We ran r2SCAN+rVV10 on Ba6IrO2 (C2/c) and found that its formation energy is -1.28 eV per atom.

We ran HSE06 hybrid DFT on Zn₄In₅RhV₂O₁₈ (C2/m, monoclinic) and found that its formation energy is -1.72 eV per atom.

When Sc₆Ti₂O₁₃ (Amm2, orthorhombic) is calculated with DFT-LDA, the formation energy is -3.74 eV per atom.

When La2Sn2O7 (Fd-3m) is measured, the formation enthalpy is -3091 kJ/mol (drop solution calorimetry with the oxides' enthalpies). We ran r2SCAN meta-GGA on La2Sn2O7 (Fd-3m) and found that its formation energy is -2.81 eV per atom.

We ran rev-vdW-DF2 on titanium trisulfide (P2₁/m, monoclinic) and found that its formation energy is -1.09 eV per atom.

We ran r2SCAN meta-GGA on Zr₃GeO (Cmcm, orthorhombic) and found that its formation energy is -1.62 eV per atom.

We ran r2SCAN meta-GGA on Sc₂SeS (R3m, rhombohedral) and found that its formation energy is -1.98 eV per atom.

We ran r2SCAN+rVV10 on AgGa₃ (Pmm2, orthorhombic) and found that its formation energy is 0.07 eV per atom.

When BaLa₂O₄ (Pnma, orthorhombic) is calculated with PBE0, the formation energy is -3.29 eV per atom.

When La₄Re₆O₁₉ (I23, cubic) is calculated with r2SCAN meta-GGA, the formation energy is -2.47 eV per atom.

Measurements on CoGa (B2, Pm-3m) find a formation enthalpy of -71 kJ/mol, or -0.37 eV/atom. We ran r2SCAN meta-GGA on CoGa (R3̄m, rhombohedral) and found that its formation energy is -0.16 eV per atom.

When MoO(SO4) (P-1) is calculated with r2SCAN+U, the formation energy is -1.72 eV per atom.